(110)-oriented ScAu₂Al surface [Fm-3m, #225], slab: large by learned potential, on a structure that it relaxed and DFT didn't -> hydrogen adsorption energy predicted by a machine-learning interatomic potential on a structure optimised by the potential rather than by DFT -0.37 eV, sulfur adsorption energy predicted by a machine-learning interatomic potential on a structure optimised by the potential rather than by DFT -2.60 eV, E_ads(H) − E_ads(S) from an MLIP (MLIP-relaxed structure, no DFT relaxation) 2.23 eV
Sr₃Al₂P₄ [C2/c, #15] by r2SCAN -> formation enthalpy -1.19 eV/atom
GaSi₂C₄P [I-42m, #121] by r2SCAN -> ρ 4.06 g/cm³, formation energy with respect to competing phases 170 meV atom⁻¹, cohesive energy of the solid 5.86 eV/atom
TaW₂C [P4/nmm, #129] by r2SCAN -> atomic volume 13.7 Å³ per atom
Ba₃Hf₂TaNbO₁₂ [Cm, #8] by HSE06 -> calculated min. direct gap 4.62 eV, ρ 7.42 g/cm³, formation energy with respect to competing phases 42 meV atom⁻¹
(10-10)-oriented Hf₃SnN₂ surface [P6₃/mmc, #194] by r2SCAN -> work function φ 3.00 eV
CaZnMn₂N₄ [R3m, #160] by r2SCAN -> total magnetic moment per atom 0.00 μB per atom
Cu6SnSi2S9 [Cc] by r2SCAN -> formation enthalpy -0.50 eV/atom
Fe₃Ni₄Zn [P4/mmm, #123] by r2SCAN -> total magnetic moment per atom 1.43 μB per atom
Nb₃Cu₂Tl₂ [P4/mmm, #123] by r2SCAN -> total magnetic moment per atom 0.00 μB per atom
Gd₃O(CO₃)₃(OH) [R3, #146] by an estimate of Ce³⁺'s light (PBEsol ΔSCF and a learned potential's force constants, scaled to measurement) -> estimated photon energy of 5d → 4f emission from trivalent cerium 3.25 eV
lead(II) iodide [Fd-3m, #227] by derived from a search for surface states (r2SCAN+rVV10) (remark: may differ on a face or cut of like energy) -> semi-local surface gap normalised to the bulk value, Eg,surf/Eg,bulk 85 %
Sc2Pd6B [R-3m], (10-11) surface by r2SCAN -> surface energy γ 1.36 J m⁻²
CaPtIn4 [Cmcm] by r2SCAN -> bulk modulus 67 GPa
BaLa₄Au₄ [Immm, #71] by r2SCAN -> modulus of rigidity (G) 14 GPa, Young's modulus of elasticity 38 GPa
Co₃Ga₂Ge₂ [Cmmm, #65] by r2SCAN -> maximum local moment m_max 0.74 μB, saturation magnetization 0.09 T, abs(P(EF)) 4 %